DFT results

- ordered Sn₀.₅Ge₀.₅S₂ [No. 4]: rVV10 reciprocal of the direction-averaged inverse hole effective mass 1.258 m_0
- CdHg₂Zn₂Se₅ [No. 160], (0001)-plane biaxial strain: +2.4%: r²SCAN a-axis lattice constant 4.305 angstrom, c-axis length 51.13 angstrom, density 6.309 g/cc, mean nearest-neighbor separation 2.564 angstrom, minimum first-shell distance around Se 2.445 angstrom, longest Se–neighbour distance in the first coordination sphere 2.669 angstrom
- LaPbSbO6 [P312], +1% biaxial strain in the (11-20) plane: DD-RSH-CAM calculated E_g 4.99 eV
- ZrSc₂Fe₃Pt₆ [No. 12]: LDA (remark: doubtful: it includes the strain energy of another functional's geometry) formation energy -0.73 eV per atom
- MgCd₅Te₆ [No. 156]: GGA-PBEsol volume 34.1 Å³ per atom
- ZrNbAl [No. 194]: GGA-PBEsol frequency of the lowest Γ-point optical mode (negative values denote imaginary frequencies) 101.7 cm^-1
- PtPd₂ [No. 63], lattice fixed to that of PtNi₂: rev-vdW-DF2 DOS within ~0.2 eV of E_F 1.462 states/eV per atom
- SO₂ [No. 4], external pressure of 1.5 GPa: HSE06+D3 calculated E_g 3.98 eV
- anatase TiO2 [I41/amd]: PET-MAD-S 1.6 (machine-learned potential) mean phonon thermal conductivity κ_ph at a temperature of 300 K 8.838 W/(m K), orientation-averaged phonon thermal conductivity at 300 K for isotopically pure material 8.863 W/(m K) [measured: TiO2 (anatase, I41/amd): thermal conductivity 5.7 W/(m K) (300 nm polycrystalline sputtered film, through-thickness, electrical conductivity below 3 S/m, pulsed light heating thermoreflectance)]
- ordered In₀.₆Al₀.₄As [No. 160], lattice fixed to that of In₃Al₂P₅: HSE06 calculated E_g^dir 1.627 eV
- chalcopyrite AgInS₂: PBEsol on HSE06 bands + SOC directionally averaged electron mobility at 300 K 487.9 cm²/(V s), ab-plane electron mobility μ_e at T = 300 K 489.8 cm²/(V s), μ_n (∥ c, T = 300 K) 484.0 cm²/(V s), directionally averaged hole mobility at 300 K 38.73 cm²/(V s), hole mobility in the ab plane at 300 K 31.52 cm²/(V s), hole mobility μ_h along [001] at 300 K 53.14 cm²/(V s) [measured: electron mobility 150 cm²/(V s) (chalcopyrite, 4e+15 carriers per cm³, 298 K, n-type, annealed under minimum S or Se pressure), electron mobility 150 cm²/(V s) (single crystal, 4e+15 carriers per cm³, n-type, annealed under minimum S or Se pressure), electron mobility 150 cm²/(V s) (single crystal, 4e+15 carriers per cm³, n-type, annealed under S or Se deficiency)]
- MgZn₂O₃ [No. 119], (110)-plane biaxial strain: -1.5%: HSE12s calculated E_g^dir 3.570 eV [measured: MgZn2O3 (alloy, P63mc): band gap 3.99 eV (film, optical transmission)]